Computed values

crystal & space group & system & functional & remark & result & measured \\
\hline
AlBN$_{2}$ & - & film with its surfaces parallel to the (11-20) planes, parent-cubic {110} orientation, thickness of about 9 Å, with replacement of the outermost nitrogen by arsenic & PBE+D3(BJ) & - & calculated smallest direct gap 1.682 eV & - \\
monoclinic ScGaInN$_{3}$ & Pm & - & DFT-HSE06 & - & calculated band gap 1.75 eV & - \\
trigonal PtSeTe & P3m1 & (11-20)-oriented surface, 3.9-Å-thick slab & DFT-PBEsol & - & ionization potential 4.41 eV & - \\
MgScGaO4 & R3m & Au substituting for Mg, 1 in 4 & PBE0 & - & calculated gap between filled and empty levels 2.409 eV; net spin moment of the cell 1 μB; largest spin moment on one atom 0.527 μB & - \\
trigonal TiMo$_{3}$CN$_{3}$ & P3m1 & - & AM05 & - & magnetic moment 0.05 μB/atom & - \\
BaAg2SnS4 & I222 & (001) surface, 8.3 Å film & DFT-PBE & - & electron affinity 4.05 eV & - \\
rhombohedral octalithium plumbate (Li$_{8}$PbO$_{6}$) & R-3 & neutral lithium self-interstitial, 30-atom host supercell & TPSS & doubtful & net spin moment of the cell 0.125 μB; largest spin moment on one atom 0.027 μB & - \\
hexagonal BaCu & P6$_{3}$/mmc & (10-10)-oriented surface, 3.9-Å-thick slab & DFT-PBE & - & mean distance to the nearest neighbour 2.759 Å; distance between the film's outermost nuclei 2.351 Å; shortest distance between two atoms 2.492 Å & - \\
CdPd5Au3In3Sn3 & Cm & close pair & DFT-PBEsol & doubtful & interaction energy of the pair (negative for attraction) -0.370 eV & - \\
tetragonal Ti$_{2}$SnN$_{3}$Br & P4/mmm & (110)-oriented surface, 10.8-Å-thick slab & DFT-PBEsol & - & density of states within about 0.2 eV of the Fermi level 0.407 states/eV per atom & - \\
GeSi6C6Sn & Cm & neutral Si vacancy (site 3 of 6), 42-atom cell & DFT-r2SCAN & - & density of states within about 0.4 eV of the Fermi level 0.168 states/eV per atom & - \\
monoclinic TiV$_{3}$O$_{8}$ & C2/m & - & DFT-HSE06 & - & magnetic moment 0.25 μB/atom & - \\
orthorhombic ScZrGa$_{2}$Ge$_{2}$ & Amm2 & neutral scandium antisite on the germanium site (next to 4 Ga, 2 Ge, 4 Sc and 2 Zr), 36-atom host supercell & DFT (LDA) & - & density of states within about 0.4 eV of the Fermi level 0.483 states/eV per atom & - \\
GeSi2N4 & P21/m & (010) surface, 4.4 Å film & DFT-HSE06 & - & calculated smallest direct gap 1.833 eV & - \\
rhombohedral Cs$_{2}$ClBr & R-3m & - & PET-OMAD-S (machine-learned potential) & - & formation energy -1.95 eV/atom & - \\
orthorhombic Ti$_{2}$HfCN$_{2}$ & Imm2 & (010)-oriented surface, 8.7-Å-thick slab & PET-MAD-S 1.6 (machine-learned potential) & - & surface energy 1.61 J/m2 & - \\
InGa2Al2As5 & R3m & - & MS2 & - & calculated widest gap near the Fermi level 0.759 eV; calculated gap between filled and empty levels 0.759 eV & - \\
trigonal In$_{3}$P$_{2}$As & P3m1 & (11-20)-oriented surface, 4.2-Å-thick slab & DFT-PBE & - & ionization potential 5.37 eV & - \\
rhombohedral ScTe$_{2}$Sb$_{3}$Se & R3m & (11-20)-oriented surface, 10.4-Å-thick slab & r2SCAN+D3(BJ)-ATM & - & work function 4.24 eV & - \\
LaIr3Ge2 & P6/mmm & Lu substituting for La, 1 in 6 & DFT-PBE & - & density of states within about 0.4 eV of the Fermi level 0.335 states/eV per atom & - \\
auricupride (AuCu$_{3}$) & - & (111)-oriented surface, 12.9-Å-thick slab & DFT-PBEsol & - & work function 4.99 eV & - \\
orthorhombic WMo & Cmmm & - & DFT-PBE & - & volume 15.9 Å³/atom & - \\
indium monoantimonide (InSb) & - & gallium on the indium site, 1 out of 16 & PBE+D3(BJ) & doubtful: it includes the strain energy of another functional's geometry & substitution energy -0.07 eV & - \\
matlockite-type barium hydride chloride & - & neutral vacancy on the chlorine sublattice, relative to the pure elements, supercell of 24 atoms & SevenNet-l3i5 (machine-learned potential) & - & formation energy 3.65 eV & - \\
orthorhombic CoNiCuAl$_{3}$ & Amm2 & - & SevenNet-l3i5 (machine-learned potential) & - & lowest optical phonon at the zone centre (negative if imaginary) 20.21 cm⁻¹ & - \\
NaZnF3 & Pm-3m & - & DFT-PBE & - & volume 13.4 Å³/atom & NaZnF3 (Pnma): volume 11.72 Å³/atom (293 K, diffraction) \\
orthorhombic YNiC$_{2}$ & Amm2 & (010)-oriented surface, 6.7-Å-thick slab & DFT-r2SCAN & - & density of states within about 0.2 eV of the Fermi level 0.503 states/eV per atom & - \\
trigonal InGaPSb & P3m1 & (11-20)-oriented surface, 4.2-Å-thick slab & PET-MAD-S 1.6 (machine-learned potential) & - & surface energy 0.30 J/m2 & - \\
NiHg2CdPb2 & R-3m & - & MACE-MPA-0 (machine-learned potential) & - & bulk modulus 44 GPa & - \\
rhombohedral Ba$_{2}$PCl & R-3m & oxygen on the chlorine site, dopant: O, 14.3% & DFT-PBEsol & - & lattice constant a 4.571 Å; lattice constant c 22.23 Å; mean distance from the doped site to its 6 nearest neighbours 3.162 Å; change in volume per atom -2.167 % & - \\
orthorhombic Sr$_{2}$PdO$_{3}$ & Immm & - & DFT-HSE06 & - & calculated band gap 1.86 eV & - \\
tetragonal PrNi$_{2}$B$_{2}$C & I4/mmm & (100)-oriented surface, 3.6-Å-thick slab & SevenNet-l3i5 (machine-learned potential) & - & surface energy 1.48 J/m2 & - \\